Task: estimate the DFT (r2SCAN) result for HfOS [P213] (temperature: 300).
Answer: κL along the highest-κ direction at 300 K (r2SCAN, BTE) 9.09 W m⁻¹ K⁻¹, average lattice thermal conductivity κL at 300 K without isotope scattering (Boltzmann transport equation, r2SCAN) 9.18 W m⁻¹ K⁻¹, fractional four-phonon contribution to the inverse lifetime of heat-carrying phonons at 300 K from Boltzmann transport theory at the r2SCAN level 2.6 %, thermal-conductivity-weighted median phonon mean free path at 300 K from r2SCAN BTE calculations 55.6 nm, lattice thermal conductivity κa at 300 K from r2SCAN BTE calculations 9.09 W m⁻¹ K⁻¹ and κL along b at 300 K (r2SCAN, phonon BTE) 9.09 W m⁻¹ K⁻¹

Q: What does DFT (r2SCAN) give for Ag2ZnO2 [#14]?
A: The κL along the highest-κ direction at 300 K (r2SCAN, BTE) is 2.86 W m⁻¹ K⁻¹.

Q: What does DFT (r2SCAN) give for h-MgO [P63/mmc] (temperature: 300)?
A: The κL along the highest-κ direction at 300 K (r2SCAN, BTE) is 128.02 W m⁻¹ K⁻¹, the average lattice thermal conductivity κL at 300 K without isotope scattering (Boltzmann transport equation, r2SCAN) is 88.31 W m⁻¹ K⁻¹, the fractional four-phonon contribution to the inverse lifetime of heat-carrying phonons at 300 K from Boltzmann transport theory at the r2SCAN level is 5.0 %, the thermal-conductivity-weighted median phonon mean free path at 300 K from r2SCAN BTE calculations is 84.3 nm, the lattice thermal conductivity κa at 300 K from r2SCAN BTE calculations is 58.48 W m⁻¹ K⁻¹ and the κL along b at 300 K (r2SCAN, phonon BTE) is 58.48 W m⁻¹ K⁻¹.
In the lab, MgO (Fm-3m) shows a thermal conductivity of 60 W/(m K) (295 K).

Q: What does DFT (r2SCAN) give for KBeH3 [#194] (temperature: 300)?
A: The κL along the highest-κ direction at 300 K (r2SCAN, BTE) is 16.16 W m⁻¹ K⁻¹, the average lattice thermal conductivity κL at 300 K without isotope scattering (Boltzmann transport equation, r2SCAN) is 9.89 W m⁻¹ K⁻¹, the fractional four-phonon contribution to the inverse lifetime of heat-carrying phonons at 300 K from Boltzmann transport theory at the r2SCAN level is 18.0 %, the thermal-conductivity-weighted median phonon mean free path at 300 K from r2SCAN BTE calculations is 21.2 nm, the lattice thermal conductivity κa at 300 K from r2SCAN BTE calculations is 6.60 W m⁻¹ K⁻¹ and the κL along b at 300 K (r2SCAN, phonon BTE) is 6.60 W m⁻¹ K⁻¹.

Q: What does DFT (r2SCAN) give for MgSb2O6 [#136] (temperature: 300)?
A: The κL along the highest-κ direction at 300 K (r2SCAN, BTE) is 32.92 W m⁻¹ K⁻¹, the average lattice thermal conductivity κL at 300 K without isotope scattering (Boltzmann transport equation, r2SCAN) is 29.85 W m⁻¹ K⁻¹, the fractional four-phonon contribution to the inverse lifetime of heat-carrying phonons at 300 K from Boltzmann transport theory at the r2SCAN level is 2.6 %, the thermal-conductivity-weighted median phonon mean free path at 300 K from r2SCAN BTE calculations is 112.2 nm, the lattice thermal conductivity κa at 300 K from r2SCAN BTE calculations is 27.56 W m⁻¹ K⁻¹ and the κL along b at 300 K (r2SCAN, phonon BTE) is 27.56 W m⁻¹ K⁻¹.

Task: estimate the r2SCAN+rVV10 result for MgSe2 [#58] (temperature: 300).
Answer: κL along the highest-κ direction at 300 K (r2SCAN, BTE) 9.02 W m⁻¹ K⁻¹, average lattice thermal conductivity κL at 300 K without isotope scattering (Boltzmann transport equation, r2SCAN) 6.87 W m⁻¹ K⁻¹, fractional four-phonon contribution to the inverse lifetime of heat-carrying phonons at 300 K from Boltzmann transport theory at the r2SCAN level 13.4 %, thermal-conductivity-weighted median phonon mean free path at 300 K from r2SCAN BTE calculations 25.5 nm, lattice thermal conductivity κa at 300 K from r2SCAN BTE calculations 5.77 W m⁻¹ K⁻¹ and κL along b at 300 K (r2SCAN, phonon BTE) 4.92 W m⁻¹ K⁻¹

Q: What does DFT (r2SCAN) give for LiCu2VS4 [P-42m] (temperature: 300)?
A: The κL along the highest-κ direction at 300 K (r2SCAN, BTE) is 10.05 W m⁻¹ K⁻¹, the average lattice thermal conductivity κL at 300 K without isotope scattering (Boltzmann transport equation, r2SCAN) is 8.06 W m⁻¹ K⁻¹, the fractional four-phonon contribution to the inverse lifetime of heat-carrying phonons at 300 K from Boltzmann transport theory at the r2SCAN level is 15.6 %, the thermal-conductivity-weighted median phonon mean free path at 300 K from r2SCAN BTE calculations is 80.3 nm, the lattice thermal conductivity κa at 300 K from r2SCAN BTE calculations is 10.05 W m⁻¹ K⁻¹ and the κL along b at 300 K (r2SCAN, phonon BTE) is 10.05 W m⁻¹ K⁻¹.

Q: What does DFT (r2SCAN) give for monoclinic AlNbO4 [C2/m]?
A: The κL along the highest-κ direction at 300 K (r2SCAN, BTE) is 21.16 W m⁻¹ K⁻¹ and the phonon thermal conductivity divided by linear expansion coefficient at 300 K from r2SCAN is 4.92 MW/m.

Task: estimate the r2SCAN+rVV10 result for AgCuSiTe3 [#9] (temperature: 300).
Answer: κL along the highest-κ direction at 300 K (r2SCAN, BTE) 1.82 W m⁻¹ K⁻¹, average lattice thermal conductivity κL at 300 K without isotope scattering (Boltzmann transport equation, r2SCAN) 1.71 W m⁻¹ K⁻¹, fractional four-phonon contribution to the inverse lifetime of heat-carrying phonons at 300 K from Boltzmann transport theory at the r2SCAN level 19.1 %, thermal-conductivity-weighted median phonon mean free path at 300 K from r2SCAN BTE calculations 75.4 nm, lattice thermal conductivity κa at 300 K from r2SCAN BTE calculations 1.69 W m⁻¹ K⁻¹ and κL along b at 300 K (r2SCAN, phonon BTE) 1.64 W m⁻¹ K⁻¹

Q: What does r2SCAN+rVV10 give for MgBeTe2 [#122] (temperature: 300)?
A: The κL along the highest-κ direction at 300 K (r2SCAN, BTE) is 16.00 W m⁻¹ K⁻¹, the average lattice thermal conductivity κL at 300 K without isotope scattering (Boltzmann transport equation, r2SCAN) is 17.46 W m⁻¹ K⁻¹, the fractional four-phonon contribution to the inverse lifetime of heat-carrying phonons at 300 K from Boltzmann transport theory at the r2SCAN level is 13.6 %, the thermal-conductivity-weighted median phonon mean free path at 300 K from r2SCAN BTE calculations is 91.7 nm, the lattice thermal conductivity κa at 300 K from r2SCAN BTE calculations is 16.00 W m⁻¹ K⁻¹ and the κL along b at 300 K (r2SCAN, phonon BTE) is 16.00 W m⁻¹ K⁻¹.

Task: estimate the r2SCAN+rVV10 result for CsIn3Sb2Te2 [I-4m2] (temperature: 300).
Answer: κL along the highest-κ direction at 300 K (r2SCAN, BTE) 2.09 W m⁻¹ K⁻¹, average lattice thermal conductivity κL at 300 K without isotope scattering (Boltzmann transport equation, r2SCAN) 1.66 W m⁻¹ K⁻¹, fractional four-phonon contribution to the inverse lifetime of heat-carrying phonons at 300 K from Boltzmann transport theory at the r2SCAN level 20.0 %, thermal-conductivity-weighted median phonon mean free path at 300 K from r2SCAN BTE calculations 16.4 nm, lattice thermal conductivity κa at 300 K from r2SCAN BTE calculations 2.09 W m⁻¹ K⁻¹ and κL along b at 300 K (r2SCAN, phonon BTE) 2.09 W m⁻¹ K⁻¹

Q: What does DFT (r2SCAN) give for Rb8Ta6O19 [#87] (temperature: 300)?
A: The κL along the highest-κ direction at 300 K (r2SCAN, BTE) is 0.62 W m⁻¹ K⁻¹, the average lattice thermal conductivity κL at 300 K without isotope scattering (Boltzmann transport equation, r2SCAN) is 0.59 W m⁻¹ K⁻¹, the fractional four-phonon contribution to the inverse lifetime of heat-carrying phonons at 300 K from Boltzmann transport theory at the r2SCAN level is 17.0 %, the thermal-conductivity-weighted median phonon mean free path at 300 K from r2SCAN BTE calculations is 8.5 nm, the lattice thermal conductivity κa at 300 K from r2SCAN BTE calculations is 0.57 W m⁻¹ K⁻¹ and the κL along b at 300 K (r2SCAN, phonon BTE) is 0.57 W m⁻¹ K⁻¹.